Simulation summary

We ran r²SCAN on HfGa2 [Cmcm] (remark: without LO-TO splitting) and found that its ω_max(Γ) is 229 cm-1.
We ran GGA-PBEsol on IrPt [Pm-3m, No. 221] (remark: without LO-TO splitting) and found that its ω_max(Γ) is 140 cm-1.
We ran r²SCAN on Ba3Sb2O8 [R-3m] (remark: without LO-TO splitting) and found that its ω_max(Γ) is 773 cm-1.
We ran GFN1-xTB (tight binding) on 3R-MoSe2 [R3m, No. 160] (+0.75% uniaxial strain along [11-20]) (remark: without LO-TO splitting) and found that its ω_max(Γ) is 289 cm-1. When MoSe2 (monolayer, P63/mmc) is measured, the highest zone-centre phonon is 355.1 cm⁻¹ (monolayer, 4 K, near-resonant Raman).
We ran r²SCAN on Pd2In3 [P-3m1, No. 164] (-0.8% biaxial strain in the (0001) plane) (remark: doubtful: the k-mesh, or the interpolation on it, may be too coarse; without LO-TO splitting) and found that its ω_max(Γ) is 177 cm-1.
When CdIn2SiO6 [R-3] is calculated with r²SCAN (remark: without LO-TO splitting), the ω_max(Γ) is 737 cm-1.
We ran GGA-PBEsol on MnFeB2 [Imm2, No. 44] (remark: without LO-TO splitting) and found that its ω_max(Γ) is 890 cm-1.
We ran PET-OMAD-S (machine-learned potential) on SnGeSi6 [Pmm2] (remark: without LO-TO splitting) and found that its ω_max(Γ) is 474 cm-1.
We ran r²SCAN on ordered Mg0.5Hg0.5Se [P3m1, No. 156] (remark: without LO-TO splitting) and found that its ω_max(Γ) is 297 cm-1.
We ran DFT-LDA on F [P21/c, No. 14] (remark: without LO-TO splitting) and found that its ω_max(Γ) is 938 cm-1.
When SrAg2PbS4 [I-42m, No. 121] (+1.5% uniaxial strain along [100], other dimensions held) is calculated with PET-MAD-S 1.6 (machine-learned potential) (remark: without LO-TO splitting), the ω_max(Γ) is 300 cm-1.
We ran GFN1-xTB (tight binding) on B1 InN (-1% uniaxial strain along [111]) (remark: without LO-TO splitting) and found that its ω_max(Γ) is 259 cm-1. When InN (F-43m) is measured, the highest zone-centre phonon is 457 cm⁻¹ (film, Raman scattering).